First-principles data

We ran HSE06 on O$_7$TiV$_2$ (C2/m) and found that its theoretical band gap is 2.81 eV.
When Mg$_2$O$_3$Zn (Immm) (ion: Mn2+, site: Mg) is calculated with a hybrid's calculation of manganese's light (HSE06 ΔSCF on r²SCAN+U's structure, scaled to measurement), the luminescence energy of divalent manganese is 1.71 eV.